DFT results

Compound; Symmetry; System; Theory; Calculated electronic band gap [eV]; observed
Sc4AlGaN6; Cmmm; -; hybrid DFT (HSE06); 1.39; -
BiPd; P63/mmc; (11-20) surface, 10.7 Å film; DFT (PBEsol); 0.00; bulk BiPd (orthorhombic, Cmc21): band gap 0 eV (a metal, no gap)
rutile-type silica; -; (100) surface, 6.3 Å thick; HSE06@PBE; 6.61; bulk SiO2 (P42/mnm): optical gap 8.75 eV (single crystal, 290 K, optical absorption threshold)
GeSiO4; Cmmm; (010) surface, 6.1 Å film; DFT (PBE); 2.21; -